First-principles data

Within PBE+U, holmium ferrite perovskite is found to have a formation energy of -2.80 eV/atom. When HoFeO3 (Pnma) is measured, the formation enthalpy is -1364 kJ/mol (298.15 K, solid-state electrochemical cells and DSC).